When CaCu2Sb2 in P-3m1 is calculated with PET-OMat-S (machine-learned potential) (remark: without LO-TO splitting), the highest zone-center phonon is 195 cm-1.

When fluorite-type CoSi2 in Fm-3m (+1% uniaxial strain along [110]) is calculated with PET-MAD-S 1.6 (machine-learned potential) (remark: without LO-TO splitting), the highest zone-center phonon is 314 cm-1.

We ran DFT-PBEsol on Cu1 Rh1 in P-3m1 (on the lattice of RuRh) (remark: without LO-TO splitting) and found that its highest zone-center phonon is 228 cm-1.

When Al2 Ga1 N1 P2 in I-4m2 is calculated with DFT-PBEsol (remark: without LO-TO splitting), the highest zone-center phonon is 507 cm-1.

When L10 AuCu (+0.5% biaxial strain in the (001) plane) is calculated with PET-OMat-S (machine-learned potential) (remark: without LO-TO splitting), the highest zone-center phonon is 187 cm-1.

We ran DFT-PBEsol on Cu1 Ni2 Si1 in Fm-3m (remark: without LO-TO splitting) and found that its highest zone-center phonon is 303 cm-1.

We ran PET-OMAD-S (machine-learned potential) on PtTe2 in P-3m1 (remark: without LO-TO splitting) and found that its highest zone-center phonon is 172 cm-1.

When Ge2 Mo1 Si2 W1 in P4/mmm is calculated with DFT (r2SCAN) (remark: without LO-TO splitting), the highest zone-center phonon is 428 cm-1.

When CsZnCl3 in Pm-3m is calculated with PBEsol+D3 (remark: without LO-TO splitting), the highest zone-center phonon is 209 cm-1.

When C1 Hf2 N2 Ti1 in P-3m1 is calculated with DFT (r2SCAN) (remark: without LO-TO splitting), the highest zone-center phonon is 639 cm-1.

We ran DFT-PBEsol on α-Pt2Si (+1.5% biaxial strain in the (001) plane) (remark: without LO-TO splitting) and found that its highest zone-center phonon is 328 cm-1.

We ran DFT-PBEsol on L10 PtZn (remark: without LO-TO splitting) and found that its highest zone-center phonon is 206 cm-1.

We ran DFT-PBEsol on Ni1 P4 Si3 in I-42m (-4.5% biaxial strain in the (001) plane) (remark: without LO-TO splitting) and found that its highest zone-center phonon is 532 cm-1.

When delafossite CuInO2 in R-3m is calculated with PET-OMAD-S (machine-learned potential) (remark: without LO-TO splitting), the highest zone-center phonon is 651 cm-1. Measurements on CuInO2 (R-3m) find a highest zone-centre phonon of 678 cm⁻¹ (3-layer polytype, powder, Raman).

When rock-salt NaBr (+1% uniaxial strain along [001]) is calculated with DFT-PBEsol (remark: without LO-TO splitting), the highest zone-center phonon is 140 cm-1. Experiment gives NaBr (Fm-3m) a highest zone-centre phonon of 135 cm⁻¹ (film, far-infrared transmission).

When Nb1 Si1 Ta1 in P3m1 is calculated with DFT-PBEsol (remark: without LO-TO splitting), the highest zone-center phonon is 423 cm-1.